With PBE, we obtain for Ga3P2Bi [I-4m2] a volume of 24.6 Å³/atom.
Calculations on rhombohedral CdHgAsI [R3m] with PET-MAD-S 1.6 (machine-learned potential) yield a volume of 33.8 Å³/atom.
Calculations on hexagonal Pr₂O₃ with SevenNet-l3i5 (machine-learned potential) yield a volume of 16.2 Å³/atom. Experiment gives Pr2O3 (P321) a volume of 15.40 Å³/atom (diffraction).
With PET-OMAD-S (machine-learned potential), we obtain for trigonal YAlN₂ [P3m1] a volume of 14.0 Å³/atom.
With PW91, we obtain for wurtzite Si₀.₅Ge₀.₅ a volume of 22.0 Å³/atom.
With PBE, we obtain for B2 TiRu (pressure: 6 GPa) a volume of 14.3 Å³/atom. Measurements on TiRu (Pm-3m) at ambient pressure find a volume of 14.42 Å³/atom (diffraction).
With rigid-ion Morse (force field), we obtain for cubic BaZrO3 [Pm-3m] (at 8 GPa, started as Amm2) a volume of 14.2 Å³/atom. As measured, BaZrO3 (Pm-3m) at ambient pressure has a volume of 14.73 Å³/atom (diffraction).
With rSCAN, we obtain for monoclinic TiNbN₂ [C2/m] (-0.75% [010] uniaxial strain) a volume of 10.2 Å³/atom.
Calculations on trigonal In₄Ga₃AlN₈ [P3m1] (-1% (112̄0) biaxial strain) with PBEsol yield a volume of 13.1 Å³/atom.
Calculations on monoclinic Y₆ScAlN₈ [C2/m] (-0.5% (001) biaxial strain) with PET-MAD-S 1.6+D3(BJ) (machine-learned potential) yield a volume of 13.3 Å³/atom.
With PBEsol, we obtain for rock-salt SiC [Fm-3m] a volume of 8.2 Å³/atom. Experiment gives SiC (R3m) a volume of 10.33 Å³/atom (diffraction).
With PET-MAD-S 1.6 (machine-learned potential), we obtain for Sn5GeSi4 [R3m] (+1% biaxial strain in the (11-20) plane) a volume of 27.8 Å³/atom.
With PBEsol, we obtain for anti-PbCl2-type Cs₂S a volume of 38.7 Å³/atom. Measurements on it find a volume of 39.93 Å³/atom (diffraction).
With PET-OMat-S+D3(BJ) (machine-learned potential), we obtain for BaSrTi2O6 [Fm-3m] (+0.5% biaxial strain in the (110) plane) a volume of 12.5 Å³/atom.
Calculations on orthorhombic ZrGe₂SiO₈ [Cmmm] (+0.8% (001) biaxial strain) with rigid-ion Morse (force field) yield a volume of 10.1 Å³/atom.
With PBE, we obtain for AlVS4 [Cmmm] a volume of 18.4 Å³/atom.